DFT results

Within r2SCAN+U, lithium iron oxide (LiFe5O8) in R-3m, No. 166 is found to have a theoretical density of 4.75 g/cm^3. In experiments on LiFe5O8 (inverse spinel, P4332), the density is 4.752 g/cm³.
Hg3Au2S4 in Pban was studied in hybrid DFT (HSE06), where its calculated E_g^dir equals 2.71 eV.
KNaFeO(PO4) in Ama2, No. 40 was studied in DFT (r2SCAN), where its ΔE_f equals -2.21 eV/atom.
SbSBr in P3m1, No. 156 was studied in hybrid DFT (HSE06), where its calculated E_g^dir equals 1.92 eV. As measured, SbSBr (Pnma) has a band gap of 2.22 eV.
Within DFT (r2SCAN), ScNiAl intermetallic in P-62m, No. 189 is found to have a ΔE_f of -0.64 eV/atom.
KSc2InTe4 in C2/m was studied in HSEsol, where its ΔE_f equals -1.22 eV/atom.
copper manganese oxide (CuMn2O4) in Imma, No. 74 was studied in DFT (r2SCAN), where its highest magnetic moment on any atom equals 3.29 μ_B and its magnetisation μ_0M equals 0.00 T.
Within DFT (r2SCAN), defect chalcopyrite HgIn2Te4 in I-4, No. 82 (temperature: 300, carriers: electrons, doping: 19) is found to have an AMSET input high-frequency relative permittivity of 9.5, a static relative permittivity supplied to AMSET of 13.9, an effective polar phonon frequency in energy units of 14 meV and a longitudinal modulus used as AMSET input of 44 GPa.
BeGeN2 in P-3m1, No. 164 was studied in r2SCAN+rVV10, where its ΔE_f equals -0.61 eV/atom.
Within DFT (r2SCAN), magnesium copper phosphide (MgCuP) in Pnma, No. 62 is found to have a net magnetic moment μ of 0.00 μB/atom.
Within r2SCAN+D4, SiICl2 in C2/m, No. 12 is found to have a net magnetic moment μ of 0.00 μB/atom.
Within r2SCAN+rVV10, Sr2H3Br in P-3m1, No. 164 is found to have a net magnetic moment μ of 0.00 μB/atom.